With PET-OMat-S (machine-learned potential), we obtain for fluorite-type cobalt disilicide (Fm-3m) (at p = 10 GPa) a volume of 12.3 Å³ per atom. Experiment gives CoSi2 (Fm-3m) at ambient pressure a volume of 12.87 Å³/atom (diffraction). Calculations on TaWMo (Fmm2) (-1.5% uniaxial strain along [100]) with EAM (force field) yield a volume of 16.3 Å³ per atom. Calculations on SiO2 (P6222) (+1.6% biaxial strain in the (10-10) plane) with MACE-MPA-0 (machine-learned potential) yield a volume of 14.2 Å³ per atom. In experiments on unstrained SiO2 (P6222), the volume is 13.23 Å³/atom (diffraction). Calculations on B2 AgSc (Pm-3m) with MS2 yield a volume of 19.8 Å³ per atom. In experiments on it, the volume is 19.86 Å³/atom (diffraction).